Computed values

[rev-vdW-DF2] carbon ad-atom on a single freestanding sheet of 2H-phase MoTe₂ (remark: the same atoms are lower as another defect; such values missed their lab check): (2+/+) CTL above the VBM = -0.16 eV, (2+/+) CTL below the CBM = 1.27 eV, charge-state transition energy E(+2/+1) on the absolute vacuum scale = -5.24 eV, (+/0) CTL above the VBM = 0.49 eV, (+/0) CTL below the CBM = 0.62 eV, charge-state transition energy E(+1/0) on the absolute vacuum scale = -4.59 eV
[PBE0-D3(BJ)//ωB97X-D3(BJ)] gas-phase dissociative electron attachment e⁻ + nPrSH → C2H5 + CH2SH⁻, parent molecule: 1-propanethiol (remark: not checked against measurements): 0 K thermochemical threshold energy = 2.91 eV
[r²SCAN] monoclinic HfO2 (space group P21/c), interstitial Ti, net spin 1 μB at charge +3 and 0 μB at charge +2 (remark: the spin is unsure; this method missed its lab check): (3+/2+) CTL above the VBM = 2.45 eV, (3+/2+) CTL below the CBM = 2.14 eV
[ωB97M-V//ωB97X-D3(BJ)] gaseous GaHMeCl, name: chlorohydrido(methyl)gallium: r_rms (added-electron orbital, anion at its optimized geometry) = 2.1 Å
[r2SCAN on r2SCAN+rVV10 geometries] α-cristobalite SiO₂(101) with 4.9 Q³ silanols/nm², Hf atom (in C6H20Hf2N3O3; bonded to 3 O, and to 2 O of the surface) of the adsorbed product of the step Hf-O-H* + Hf(NMe2)4 → Hf-O-Hf(NMe2)3* + HNMe2 (earlier: HfCl4 binds at O-H and loses Cl as HCl, then H2O replaces the grafted group's Cl with OH, releasing HCl (three times)), areal coverage of 0.61 per square nanometer (remark: the product may have lower forms; less sure, as electrons probably drifted into a level that the hole pulls down): Bader charge of Hf with the core hole (hole charge included) = 2.75 e, ΔN_Bader of the adsorbate (core-hole state minus ground state, overestimates charge transfer) = 0.29
[r2SCAN-D4//ωB97X-D3(BJ)] gaseous ScO(OH), name: hydroxooxoscandium (remark: not checked against measurements): VIE = 9.35 eV, adiabatic ionisation energy = 8.67 eV, electron affinity (vertical) = 0.87 eV, electron affinity (adiabatic) = 1.00 eV, vertical electron detachment energy of the anion = 1.02 eV
[LAK on r2SCAN geometries] amorphous indium gallium oxide with an atomic In:Ga ratio of 1:1, O atom (bonded to 2 In and 2 Ga at 1.89 to 2.30 Å), pristine, quenched model 2 (remark: such values missed their lab check; a learned potential made the glass): NQCC C_Q for ¹⁷O = 1.57 MHz
[r²SCAN] V_In with 3 added H near the a-HfO₂/a-In₃GaZn₂O₈ interface, distance from interface 1 into the amorphous In₃GaZn₂O₈: 3.2 Å (remark: one site in one model; one charge is only metastable; the glass itself may hold the carrier; the same calculation in HSE06 missed its lab check): (+2/0) charge transition level above the a-In₃GaZn₂O₈ VBM = -0.27 eV
[HSE06] zinc-blende AlAs (space group F-43m), interstitial Ni, with the pure elements as reservoirs (remark: a lower state may be missing; a hybrid suits this metal reservoir poorly; not checked against measurements): defect formation enthalpy with the Fermi energy at midgap = 1.03 eV, thermodynamically stable charge state at EF = E_VBM + Eg/2 = 0.00 e, formation energy at the VBM for charge state +1 = 0.07 eV, formation energy at the VBM for charge state 0 = 1.03 eV
[LAK on r2SCAN geometries] amorphous InGaZnO4, O atom (bonded to 1 In, 2 Ga and 1 Zn; 3.76 Å from the defect) at an O vacancy (charge 0; the missing O was bonded to 1 In, 1 Ga and 1 Zn; nearest metals In at 1.8 Å, Zn at 1.9 Å, Ga at 2.3 Å, In at 2.9 Å and In at 3.5 Å) (remark: such values missed their lab check; a learned potential made the glass): NQCC C_Q for ¹⁷O = -3.08 MHz
[r2SCAN+rVV10] layered hexagonal (held flat) GaN with B on 8.33% of the cation sites, clamped to the wurtzite phase's (0001) plane at 0% biaxial strain, one quasi-random Ga44B4N48 cell: average volume per cation = 21.96 Å3, axial ratio c/a = 1.662, average in-plane normal stress, (σ1 + σ2)/2, tension positive = -13.4 GPa
[RPBE on rescaled r2SCAN geometries] Nb2N (space group P-31m): formation enthalpy = -0.82 eV atom⁻¹; vs lab value: formation enthalpy -255.6 kJ/mol (298.15 K, combustion bomb calorimetry)